Calculated properties

We ran PBE+D3(BJ) on hexagonal Al1 B1 P2 in P-6m2 and found that its K_0 is 54 GPa.
We ran PBE on rocksalt niobium carbide in Fm-3m (remark: doubtful) and found that its average Fermi velocity is 8.185 10⁵ m/s.
When monoclinic Al2 Ga2 P1 Sb3 in Pm (+2.25% biaxial strain in the (001) plane, other dimensions held) is calculated with PBEsol, the lowest Γ-point phonon frequency excluding acoustic modes (imaginary reported as negative) is 46.75 cm^-1.
We ran MACE-MPA-0 (machine-learned potential) on Cu4Ag2GaSn in Amm2 (-2% biaxial strain in the (010) plane) and found that its strain energy is 1.877 meV/atom and its avg. in-plane stress (+ = tension) is -0.992 GPa.
When CuFe in P-6m2 is calculated with SevenNet-0 (machine-learned potential), the single-crystal elastic constant C44 is 36.68 GPa, the Poisson's ratio (Voigt–Reuss–Hill average) is 0.340, the longitudinal wave speed c_L in a polycrystal is 4.753 km/s, the transverse sound velocity v_t of the polycrystalline aggregate is 2.341 km/s and the Debye temperature from elastic constants is 340.5 K.
When olivine-type LiCdPO4 (-2.25% uniaxial strain along [100], other dimensions held) is calculated with PBEsol, the strain energy is 2.625 meV/atom and the uniaxial tensile stress (negative in compression) is -2.765 GPa.
When monoclinic Hf2 O8 Ti1 Zr1 in Cm is calculated with r2SCAN, the computed smallest valence-to-conduction band gap at the same k-point is 3.538 eV.
We ran r2SCAN on monoclinic Cu2 F7 Mn1 Tl1 in C2/c and found that its net magnetization is 0.00 μ_B/atom.
When tetragonal Hf1 Ni2 Si2 in I4/mmm (-2% uniaxial strain along [001]) is calculated with PBEsol, the electronic density of states near the Fermi level (within about 0.2 eV) is 0.481 states/eV per atom, the strain energy is 2.646 meV/atom and the uniaxial tensile stress (negative in compression) is -3.353 GPa.
When LiAlO2 in P41212 is calculated with LDA, the computed band gap E_g is 4.65 eV.
We ran PET-OMAD-S (machine-learned potential) on Si8C7Ge in Pm and found that its arithmetic mean of the Voigt and Reuss shear moduli is 141.2 GPa, its Young's modulus (Voigt–Reuss–Hill average) is 337.4 GPa, its Poisson's ratio (Voigt–Reuss–Hill average) is 0.195, its empirically estimated Vickers hardness is 21.32 GPa, its longitudinal wave speed c_L in a polycrystal is 10.35 km/s and its transverse sound velocity v_t of the polycrystalline aggregate is 6.372 km/s.
We ran SevenNet-l3i5 (machine-learned potential) on NiTe in Cmcm and found that its average volume per atom is 18.5 Å^3/atom. Measurements on NiTe (P63/mmc) find a volume of 18.45 Å³/atom (diffraction).
When Sr3Nb2S7 in C2/m is calculated with PET-OMat-S (machine-learned potential), the K_0 is 71 GPa.
When rhombohedral As1 I1 Mg2 in R3m is calculated with PBE, the single-crystal elastic constant C33 is 12.57 GPa, the single-crystal elastic constant C44 is 4.01 GPa, the Poisson's ratio (Voigt–Reuss–Hill average) is 0.294, the longitudinal wave speed c_L in a polycrystal is 2.929 km/s, the transverse sound velocity v_t of the polycrystalline aggregate is 1.583 km/s and the Debye temperature from elastic constants is 163.7 K.
We ran PBE+D3(BJ) on W3NbS2Se6 in P3m1 and found that its formation energy is -0.72 eV/atom.
We ran LDA on Pd in Fm-3m and found that its mass per unit volume is 12.44 g cm⁻³, its mean distance to the closest neighbouring atom is 2.719 Å, its unit cell dimension a is 3.845 Å and its ⟨d_NN⟩ (Pd site, 12-fold coordination) is 2.719 Å. In experiments on it, the density is 12 g/cm³ (cubic, 293 K) and a = 3.89 Å (fcc).